First-principles data

When InAl3N4 (Cm, #8) (under uniaxial strain of -3% in the [010] direction) is calculated with PET-MAD-S 1.6 (machine-learned potential), the strain energy Es is 9.617 meV per atom and the uniaxial stress σ (positive in tension) is -9.070 GPa.

We ran r²SCAN on Si3GeSn2 (Cm) and found that its lattice constant a is 13.72 Å, its unit-cell parameter b is 4.091 Å, its cell length c is 5.858 Å, its ρ_calc is 4.397 g cm⁻³, its average nearest-neighbor distance is 2.453 Å and its angle β between the conventional lattice vectors a and c is 115.1 deg.

When tetragonal BaTiO3 (+1% (001) biaxial strain) is calculated with r²SCAN, the volume is 13.2 Å³ per atom. Experimentally, unstrained BaTiO3 (P4mm) has a volume of 12.86 Å³/atom (diffraction).

We ran GGA-PBEsol on Ge3Si3N8 (R3) (-1.2% uniaxial strain along [0001]) and found that its mean ε_trans is 0.241 %.

We ran HSEsol on SnO2 (P4_2/mnm, #136) (cell parameters taken from WO2) and found that its theoretical E_gap is 3.42 eV. In the lab, SnO2 (P42/mnm) shows a band gap of 3.6 eV (n-type).

We ran GGA-PBEsol on YScSi2O7 (C2) (+1.2% biaxial strain in the (001) plane) and found that its CBM effective mass is 1.86 m_0.

When Sr2PdO3 (Immm, #71) (under uniaxial strain of +1% in the [001] direction) is calculated with GGA-PBEsol, the strain energy Es is 0.994 meV per atom and the uniaxial stress σ (positive in tension) is 2.262 GPa.

We ran SevenNet-l3i5 (machine-learned potential) on Zr3SnO8 (Pm-3m) and found that its volume is 11.4 Å³ per atom.

We ran GGA-PBEsol on Fe3Co2Ni (P-3m1, #164) and found that its density of states N(E) averaged over approximately EF ± 0.2 eV is 1.219 states/eV per atom, its spin polarisation of the electronic states near the Fermi level is -74.78 % and its largest on-site spin moment is 2.687 μ_B.

When PdNiZn2 (Pmmm) is calculated with GGA-PBE, the lowest q = 0 optical phonon frequency ν_opt (minus sign if imaginary) is 124.8 cm^-1.

We ran GGA-PBE on HfSn3O8 (R-3m, #166) and found that its reciprocal of the direction-averaged inverse hole effective mass is 1.469 m_0.

We ran GGA-PBE on zinc blende AlP (F-43m, #216) and found that its lattice constant a is 5.511 Å, its ρ_calc is 2.299 g cm⁻³, its average nearest-neighbor distance is 2.387 Å, its smallest first-neighbour distance of aluminum is 2.387 Å and its longest Al–X distance (X = first-shell neighbor) is 2.387 Å. Experimentally, AlP (F-43m) has a = 5.467 Å and a density of 2.42 g/cm³.

We ran GGA-PBEsol on Al2O3 (R-3) (-1% uniaxial strain along [0001]) and found that its volume is 8.9 Å³ per atom. In the lab, unstrained Al2O3 (R-3c) shows a volume of 8.47 Å³/atom (300 K, diffraction).

When NaS2 (P-3m1) is calculated with RPBE+D3, the volume is 20.3 Å³ per atom. Measurements on NaS2 (I-42d) find a volume of 22.62 Å³/atom (diffraction).

When hausmannite (Mn3O4) (under biaxial strain of +2% in the (100) plane, other dimensions fixed) is calculated with GGA-PBEsol (remark: not the ground state), the density of states N(E) averaged over approximately EF ± 0.4 eV is 0.218 states/eV per atom, the spin polarisation of the electronic states near the Fermi level is 59.09 %, the largest on-site spin moment is 3.836 μ_B and the mean in-plane stress σ∥ (positive = tensile) is 5.484 GPa. Measurements on unstrained Mn3O4 (hausmannite, I41/amd) find an ordered moment of 3.17 μB (for Mn, 29 K, octahedral B' site).

When In3Al2As4Sb (Cm, #8) is calculated with GW (G0W0 from PBEsol), the theoretical direct band gap is 0.846 eV.